First-principles data

Compound & Symmetry & Case & Theory & Remark & Calculated energy gap [eV] & lab value \\
\hline
orthorhombic Au3InBi2 & Cmcm & - & HSE06 & - & 0.00 & - \\
Na5AuBrCl3 & Cm & - & SCAN & - & 3.34 & - \\
B2 YbIr & - & (110) slab, 11.6 Å film & HSE06 & - & 0.00 & - \\
rhombohedral FrKCl2 & R-3m & - & r²SCAN & - & 5.11 & - \\
orthorhombic In2Al3P3As2 & Imm2 & (100) slab, 8.1 Å film & EV93 & - & 1.46 & - \\
monoclinic Sc5AsSe5 & C2/m & - & PBEsol & - & 0.00 & - \\
tetragonal MgAg2SiS4 & I-42m & - & DD-RSH-CAM & - & 3.11 & - \\
monoclinic In2Sb4Te9 & Cm & - & HSE06+D3 & - & 0.40 & - \\
SrNa2SeS & C2/m & - & PBEsol+D3(BJ) & - & 2.61 & - \\
monoclinic Cu2SiS3 & - & - & MN12-SX & - & 2.75 & band gap 2.56 eV (powder) \\
rock-salt GaN & Fm-3m & (110) surface, 4.5 Å film & optB88-vdW & - & 0.00 & bulk GaN (hexagonal, P63mc): band gap 3.44 eV (298 K) \\
PtPd3Te2Se6 & P1 & - & OFR2 & - & 0.00 & - \\
chromium(III) chloride & - & 2D form & HSEsol & - & 4.04 & - \\
orthorhombic CaMgV4O10 & Amm2 & - & HSE06 & - & 3.32 & - \\
tetragonal Cd4O2SeS & I-4 & - & HSE06 & - & 1.09 & - \\
monoclinic AuSbTe & C2/m & - & HSE06 & doubtful: it relaxed to a cell whose proportions differ from the given one's by over 8% & 0.00 & - \\